Simulation summary

Within EAM (force field), W₂MoCo (space group Fm-3m, No. 225) (uniaxially strained by +1.6% along [111]) is found to have an average volume per atom of 15 Å^3/atom. Within GFN1-xTB (tight binding), Hf₂Ti₅N₇ (space group C2/m, No. 12) (C2/m ordered phase, 48% dissimilar pairs) is found to have an average volume per atom of 9 Å^3/atom. Within GFN1-xTB (tight binding), InGa₃N₄ (space group Cm, No. 8) is found to have an average volume per atom of 14 Å^3/atom. SnGe₃ (space group P3m1, No. 156) (-0.8% (0001) biaxial strain) was studied in PET-OMat-S (machine-learned potential), where its average volume per atom equals 27 Å^3/atom. LaInNi₂O₆ (space group R3, No. 146) was studied in PET-OMat-S (machine-learned potential), where its average volume per atom equals 12 Å^3/atom. rock-salt SiC (space group Fm-3m) was studied in PBE, where its average volume per atom equals 8 Å^3/atom. When SiC (R3m) is measured, the volume is 10.36 Å³/atom (diffraction). InAl₂AsP₂ (space group Cm, No. 8) was studied in r2SCAN, where its average volume per atom equals 23 Å^3/atom. ZrSiO₄ (space group F-43m, No. 216) was studied in MACE-MPA-0 (machine-learned potential), where its average volume per atom equals 24 Å^3/atom. Measurements on ZrSiO4 (I41/amd) find a volume of 10.90 Å³/atom (diffraction). Cu2NiS3 (space group P-6m2) was studied in SevenNet-0 (machine-learned potential), where its average volume per atom equals 17 Å^3/atom. In₄AlAsSb₄ (space group R-3m, No. 166) was studied in LDA, where its average volume per atom equals 25 Å^3/atom. Within PBEsol, ScGa2AlN4 (space group P-42m) is found to have an average volume per atom of 12 Å^3/atom. SnMgO₂ (space group P4/nmm, No. 129) was studied in rev-vdW-DF2, where its average volume per atom equals 15 Å^3/atom. Within PBE, Zn₄S₃Se (space group P3m1, No. 156) (+2% (0001) biaxial strain) is found to have an average volume per atom of 22 Å^3/atom. rutile SnO2 (space group P42/mnm) (-1.6% biaxial strain in the (001) plane) was studied in r2SCAN, where its average volume per atom equals 12 Å^3/atom. Experimentally, unstrained SnO2 (P42/mnm) has a volume of 11.91 Å³/atom (diffraction). HgZn₃S₄ (space group Pm, No. 6) (at a pressure of 4.5 GPa) was studied in LDA, where its average volume per atom equals 19 Å^3/atom. Within r2SCAN, TaW (space group Cmmm, No. 65) is found to have an average volume per atom of 17 Å^3/atom.